Simulation summary

We ran PBE on PbSi3C2Ge2 (space group P3m1) and found that its volume is 16.6 Å^3/atom.
When ordered Hf0.25Ti0.75O2 (space group C222) (-1.5% isotropic strain within the (100) plane) is calculated with CHGNet 0.3.0 (machine-learned potential), the volume is 12.2 Å^3/atom.
We ran r2SCAN on Nb2WMo (space group P2/m) (-2.4% biaxial strain in the (100) plane) and found that its volume is 16.5 Å^3/atom.
When PdNiGe (space group Pmn21) is calculated with PBEsol, the volume is 13.2 Å^3/atom.
We ran PBE on palladium (under 4.5 GPa) and found that its volume is 15.1 Å^3/atom. When Pd (Fm-3m) at ambient pressure is measured, the volume is 14.75 Å³/atom (diffraction).
We ran LDA on Hg6SSe5 (space group Cm) and found that its volume is 27.6 Å^3/atom.
When SrCaTi2O6 (space group I-42m) (-1% strain applied along the [110] axis) is calculated with PBE, the volume is 11.8 Å^3/atom.
We ran PBEsol on YInAlN3 (space group P4mm) (under 6 GPa) and found that its volume is 11.7 Å^3/atom.
We ran PET-MAD-S 1.6 (machine-learned potential) on Se3MoO12 (space group P4mm) and found that its volume is 13.9 Å^3/atom.
When ordered Hf0.5Ti0.5O2 (space group P-421m) (+0.5% strain applied along the [100] axis) is calculated with PET-OMAD-S (machine-learned potential), the volume is 11.3 Å^3/atom.
When LaZnSbSe (space group P4/nmm) is calculated with r2SCAN, the volume is 26.5 Å^3/atom.
We ran PBE on Y3CrCu5 (space group R-3) and found that its volume is 18.6 Å^3/atom.
When Pb4SeTe3 (space group R-3m) (+3% uniaxial strain along [11-20]) is calculated with GFN1-xTB (tight binding), the volume is 29.2 Å^3/atom.
We ran r2SCAN+rVV10 on MoTe2 (space group P21/m) (+3% biaxial strain in the (001) plane) and found that its volume is 26.5 Å^3/atom. Experimentally, unstrained MoTe2 (P63/mmc) has a volume of 24.96 Å³/atom (diffraction).
We ran PET-OMat-S (machine-learned potential) on Fe5B2P (space group I4/mcm) (+4.5% isotropic strain within the (001) plane) and found that its volume is 9.9 Å^3/atom. In the lab, unstrained Fe5B2P (I4/mcm) shows a volume of 9.70 Å³/atom (diffraction).
When rock-salt barium monoselenide (space group Fm-3m) (-0.75% isotropic strain within the (001) plane) is calculated with PET-OMAD-S (machine-learned potential), the volume is 34.9 Å^3/atom. When unstrained BaSe (Fm-3m) is measured, the volume is 35.94 Å³/atom (diffraction).